ScBiAl2O6 (space group P4/mmm) was studied in MACE-MPA-0 (machine-learned potential), where its energy of formation equals -2.6 eV per atom. Within DFT (PBEsol), Ag3 Au2 In3 (space group Pmm2) (-3% uniaxial strain parallel to [100]) is found to have a volume of 19 Å³ per atom. Within PBE+rVV10L, P1 Zn1 Zr1 (space group P$\bar{6}$2m) is found to have a calculated band gap of 0.0 eV. Measurements on unstrained ZrSiO4 (body-centred tetragonal, I41/amd) find a band gap of 6.5 eV (approximate experimental value). Within DFT (PBE), zirconium silicate (ZrSiO$_{4}$) (space group P$\bar{4}$2$_{1}$m) (at the lattice parameters of GeSiO$_{4}$) is found to have a calculated band gap of 2.9 eV. As measured, AuZn (Pm-3m) has a volume of 15.48 Å³/atom (diffraction). β′-AuZn was studied in DFT (PBEsol), where its volume equals 15 Å³ per atom. Within DFT (PBE), Co1 Ge2 Ni1 (space group Pmn2$_{1}$) (-1% isotropic strain within the (001) plane) is found to have a density of states within about 0.2 eV of the Fermi level of 0.400 states/eV per atom, an energy relative to the unstrained cell of 2.121 meV/atom and a mean in-plane stress, positive in tension of -2.431 GPa. O6 Pb1 Ru2 Zr1 (space group P4/mmm) was studied in rVV10, where its net moment equals 0.1 μB per atom. Within DFT (PBE), Ruddlesden–Popper bilayer strontium ruthenate (space group I4/mmm) (-1% uniaxial strain parallel to [100]) is found to have a density of states within about 0.4 eV of the Fermi level of 0.401 states/eV per atom, a spin polarisation near the Fermi level of -26.80 %, a largest spin moment on one atom of 1.039 μB and a uniaxial stress, positive in tension of -2.596 GPa. Within DFT (PBE), Al2 Bi1 La1 O6 (space group P4$_{2}$/mcm) is found to have a mean electron mass of 0.47 electron masses. MnZn3 (space group P4/mmm) (-0.8% biaxial strain in the (001) plane) was studied in DFT (PBE), where its lattice constant a equals 3.847 Å, its lattice constant c equals 3.692 Å, its density equals 7.628 g/cm³, its mean distance to the nearest neighbour equals 2.666 Å, its shortest distance from Zn to its first shell of neighbours equals 2.666 Å and its longest distance from Zn to its first shell of neighbours equals 2.720 Å. Within SevenNet-0 (machine-learned potential), Cs4 Ga1 P4 V1 (space group I222) (remark: without LO-TO splitting) is found to have a top optical phonon of 430 cm⁻¹. Within r2SCAN meta-GGA, K3TaO8 (space group I-42m) (-1.6% biaxial strain in the (001) plane) is found to have a mean electron mass of 1.56 electron masses. As measured, unstrained TiO2 (anatase, I41/amd) has an electron mass of 1 m_e (approximate). Within PBE+U, titanium dioxide (TiO$_{2}$) (space group Fd$\bar{3}$m) (-2.4% isotropic strain within the (001) plane) is found to have a mean electron mass of 1.13 electron masses. Within DFT (PBE), O9 Pb3 Sn1 Ti2 (space group Pm) is found to have a calculated smallest direct gap of 2.036 eV. V3O7F (space group Cmmm) was studied in PBE+U, where its calculated gap between filled and empty bands at the mesh's k-points, which can be wider than the band gap (0 if under 0.1 eV) equals 0.18 eV. Within r2SCAN meta-GGA, C1 Hf1 N2 Ti2 (space group P3m1) is found to have a density of states within about 0.2 eV of the Fermi level of 0.343 states/eV per atom. Hf3NbS8 (space group P-4m2) was studied in SevenNet-l3i5 (machine-learned potential), where its lowest optical phonon at the zone centre (negative if imaginary) equals -42.14 cm⁻¹. Nb1 Ru3 Ta1 Ti1 (space group Pmm2) was studied in PET-OMAD-S (machine-learned potential), where its bulk modulus equals 232 GPa. Experiment gives GaP (F-43m) a volume of 20.24 Å³/atom (diffraction). Within SevenNet-l3i5 (machine-learned potential), zinc blende gallium phosphide is found to have a volume of 21 Å³ per atom. SiSn (space group F-43m) was studied in MS2, where its energy relative to the P-3m1 structure equals -75.30 meV/atom. KAgAlF5 (space group Pmmm) was studied in PBE+D3, where its mean electron mass equals 0.68 electron masses. Cd1 Hg1 S4 Zn2 (space group Cm) was studied in vdW-DF, where its volume equals 25 Å³ per atom. scandium aluminate (ScAlO$_{3}$) (space group R3m) (+2% uniaxial strain parallel to [11$\bar{2}$0]) was studied in GW (G0W0 from PBE), where its calculated band gap equals 6.3 eV. Within SCAN, HfTa2N3 (space group P2/m) is found to have a calculated band gap of 0.0 eV.